Calculated properties

r2SCAN+D3(BJ)-ATM+SOC predicts that CaMgAg2Zn (space group F222) has a density of states within about 0.4 eV of the Fermi energy of 0.436 states/eV per atom.
RPA@r2SCAN gives ScPS2Se2 (space group #5) a formation enthalpy of -0.91 eV atom⁻¹.
DFT-r2SCAN gives MgAgAs-type ScAuSn a lattice thermal conductivity at 300 K, averaged over x, y and z of 10.67 W/m-K and an isotropic average of the lattice thermal conductivity tensor at 300 K in the absence of isotopic disorder of 10.77 W/m-K. As measured, ScAuSn (F-43m) has a thermal conductivity of 11 W/(m K) (polycrystal, 295 K, less the electrons' part, flash diffusivity with Dulong-Petit heat capacity).
DFT-r2SCAN predicts that WRh2Al (space group #123) has a bulk modulus B_0 of 264 GPa.
DFT (LDA) predicts that 3R-TaS2 (space group #160) (uniaxially strained by -3% along [0001]) has a volume per atom of 17.8 Å³ per atom. Experimentally, unstrained TaS2 (Fmm2) has a volume of 35.06 Å³/atom (diffraction).
DFT-r2SCAN gives ZnHgSi2O6 (space group #146) a harmonic average of the effective mass of holes over crystal directions of 1.677 m_0.
MS2 gives Ag3PSe4 (space group #215) a volume per atom of 24.9 Å³ per atom.
DFT-HSE06 predicts that SrAl2 (space group #141) (at the lattice parameters of SrZn2) has a theoretical band gap of 0.00 eV.
DFT-r2SCAN gives GaAl3As3Bi (space group #160) a theoretical density of 4.862 g/cm3, an average nearest-neighbor distance of 2.510 Å, a cell parameter a of 8.270 Å, a lattice parameter c of 10.11 Å and an average nearest-neighbor distance at the 4-coordinate Bi site of 2.649 Å.
PET-OMAD-S (machine-learned potential) predicts that ScGaN2 (space group Cmmm) has a volume per atom of 10.4 Å³ per atom.
GAM predicts that PtNiAl2 (space group Fm-3m) has a bulk modulus B_0 of 165 GPa.
PET-OMAD-S (machine-learned potential) predicts that GaAl2BSb4 (space group #38) has a minimum optical phonon frequency ω_min at the Γ point (imaginary modes negative) of 36.01 cm⁻¹, a lattice thermal conductivity at 300 K, averaged over x, y and z of 17.41 W/m-K and an isotropic average of the lattice thermal conductivity tensor at 300 K in the absence of isotopic disorder of 17.79 W/m-K.
PET-MAD-S 1.6 (machine-learned potential) gives NbRuPtPd (space group Pmmm) a bulk modulus B_0 of 215 GPa.
DFT-HSE06 gives Hf3MoCN3 (space group Amm2) a volume per atom of 11.4 Å³ per atom.
DFT-r2SCAN predicts that Zn2CdHgS3Se (space group #38) has a formation enthalpy of -0.71 eV atom⁻¹.
RPA@r2SCAN gives ScNi2Al (space group #123) a formation enthalpy of -0.51 eV atom⁻¹.
SCAN+rVV10 predicts that Fe7Al2 (space group #164) has a net spin moment of 1.88 Bohr magnetons per atom.
rVV10 gives GeP (space group #160) a minimum optical phonon frequency ω_min at the Γ point (imaginary modes negative) of 67.71 cm⁻¹.
DFT-HSE06 gives CaScCu2Pb2 (space group #164) ((0001)-plane biaxial strain: +1.5%) (remark: without LO-TO splitting) an ω_max(Γ) of 213 cm⁻¹.
DFT-r2SCAN predicts that BaMgYWO6 (space group #8) has a formation enthalpy of -2.85 eV atom⁻¹.
HSE12 gives CV2 (space group #164) (uniaxially strained by +2% along [0001]) a minimum optical phonon frequency ω_min at the Γ point (imaginary modes negative) of 174.4 cm⁻¹.
PET-OMAD-S (machine-learned potential) gives Zr3Ga (space group #223) a longitudinal acoustic velocity (polycrystalline average) of 4.614 km s⁻¹, a transverse elastic wave velocity in the polycrystal of 2.405 km s⁻¹ and a Debye temperature from elastic constants of 295.0 K.
DFT-PBEsol predicts that MgSc2HfO6 (space group R3) has an arithmetic mean of the Voigt and Reuss shear moduli of 80.42 GPa, a Hill Young's modulus E_H of 208.5 GPa, a second-order elastic constant C11 of 304.7 GPa, a second-order elastic constant C12 of 145.4 GPa and a second-order elastic constant C13 of 102.8 GPa.
DFT-PBEsol gives Cd4HgO5 (space group #87) a volume per atom of 13.2 Å³ per atom.
DFT-HSE06 gives YCuInAl4 (space group #123) a theoretical band gap of 0.00 eV.
DFT-PBEsol predicts that HfVPt2 (space group #74) has a density of states within about 0.4 eV of the Fermi energy of 0.756 states/eV per atom and a maximum zone-centre phonon frequency ω_max of the modelled cell of 250.7 cm⁻¹.
CHGNet 0.3.0 (machine-learned potential) gives Fe5NiGa2 (space group #139) ((100)-plane biaxial strain: -2%) a strain energy E_s of 5.960 meV per atom and an average in-plane stress (tensile positive) of -3.965 GPa.
DFT-HSE06 predicts that HfMnAu4 (space group #123) (at 16 gigapascals) (remark: without LO-TO splitting) has an ω_max(Γ) of 214 cm⁻¹.
HSE12 predicts that BaBi2S4 (space group #166) has a theoretical E_g (direct) of 1.923 eV.
SevenNet-l3i5 (machine-learned potential) gives CaMgRh2N2 (space group #69) a minimum optical phonon frequency ω_min at the Γ point (imaginary modes negative) of 15.64 cm⁻¹.
DFT-r2SCAN gives Co4SiGe (space group Imma) (remark: without LO-TO splitting) an ω_max(Γ) of 419 cm⁻¹.
rVV10 gives WMo2STe3Se2 (space group #8) ((001)-plane biaxial strain: +1.5%) (remark: without LO-TO splitting) an ω_max(Γ) of 344 cm⁻¹.